HSE06+D3 gives FGaS (space group P3m1) a calculated energy gap of 4.58 eV. DFT (r2SCAN) predicts that LiO3U (space group R-3c) (remark: doubtful) has a lowest ω_opt(Γ) (< 0 if imaginary) of -55.20 cm-1. PET-OMAD-S (machine-learned potential) gives Au4Ga3P3 (space group P3m1) a lowest ω_opt(Γ) (< 0 if imaginary) of -33.65 cm-1. Experimentally, BaO3Ru (R-3m) has a volume of 13.78 Å³/atom (diffraction). MS-B86bl predicts that cubic perovskite BaO3Ru (space group Pm-3m) has a volume of 13.2 Å^3/atom. hybrid DFT (HSE06) predicts that Pb3SeTe2 (space group Cmmm) (external pressure of 2 GPa) has a calculated energy gap of 0.00 eV. DFT-PBEsol predicts that Ga2Se2Te (space group I41md) (biaxially strained by +0.75% in the (001) plane) has a m_e* of 0.36 m0. DFT (r2SCAN) predicts that GeP2Pb (space group I-42d) (in the CdGeP2 lattice) has an electronic DOS in a window of about ±0.2 eV centered on the Fermi energy of 0.263 states/eV per atom. PET-OMAD-S (machine-learned potential) gives Y3Ta2N5O2 (space group I4/mmm) a volume of 13.1 Å^3/atom. DFT (LDA) predicts that C4S6 (space group P21/c) (remark: doubtful: it includes the strain energy of another functional's geometry) has a formation enthalpy of 0.28 eV atom⁻¹. LDA (VWN) gives Fe2O3Pr2Se2 (space group I4/mmm) (biaxially strained by +1.5% in the (001) plane) a total magnetic moment per atom of 1.15 Bohr magnetons per atom. vdW-DF2 gives TiSn2S6 (space group P-31m) a formation enthalpy of -0.70 eV atom⁻¹. WC gives CaRhSe3 (space group Cmcm) an electronic DOS in a window of about ±0.2 eV centered on the Fermi energy of 0.518 states/eV per atom. GFN1-xTB (tight binding) predicts that ordered Sn0.4Ge0.6 (space group R3m) has a volume of 27.5 Å^3/atom. HSE06+D3 gives Al2Mg2Se5 (space group P-3m1) (applied [1-100]–[0001] shear of +4.5%) a calculated E_g^dir of 2.196 eV, a direction-averaged hole mass m_h (harmonic mean) of 0.664 m0, an E(ε) − E(0) of 0.804 meV/atom and a stress in shear of 0.158 GPa. DFT (r2SCAN) predicts that Pt3Ni3Cd2 (space group Pmmm) has a total magnetic moment per atom of 0.32 Bohr magnetons per atom. DFT (r2SCAN) predicts that BC3V3 (space group Imm2) has a volume of 8.0 Å^3/atom. DFT (r2SCAN) gives Ba2NiSi2Zn3 (space group P3m1) a B_0 of 55 GPa. GFN1-xTB (tight binding) gives AlAsB3P3 (space group Pmm2) a transverse elastic wave velocity in the polycrystal of 4.770 km/s and a θ_D^el of 649.9 K. DFT-PBEsol gives Cd5FeY (space group P4/mmm) (in the YFeIn5 lattice) a transverse elastic wave velocity in the polycrystal of 1.748 km/s and a θ_D^el of 208.8 K. rev-vdW-DF2 predicts that Mo4S3 (space group R-3m) (in the Bi4S3 lattice) has an electronic DOS in a window of about ±0.2 eV centered on the Fermi energy of 0.779 states/eV per atom. DFT (r2SCAN) gives Pb5ZnSe6 (space group C2/m) (+1% uniaxial strain along [001]) a calculated energy gap of 0.92 eV. DFT-PBEsol gives B2Mo2Ta (space group P4/mbm) (biaxially strained by +0.8% in the (001) plane) an electronic DOS in a window of about ±0.2 eV centered on the Fermi energy of 0.514 states/eV per atom, an E(ε) − E(0) of 2.888 meV/atom and an average in-plane normal stress (+ tensile, − compressive) of 4.767 GPa. Measurements on Cu2S4SiZn (Pmn21) find a volume of 18.26 Å³/atom (296 K, diffraction). DFT-PBEsol predicts that Cu2S4SiZn (space group Ama2) has a volume of 17.6 Å^3/atom. TASK gives N (space group P63/mmc) (+2% (0001) biaxial strain, out-of-plane dimension fixed) (remark: doubtful) a direction-averaged hole mass m_h (harmonic mean) of 3.262 m0.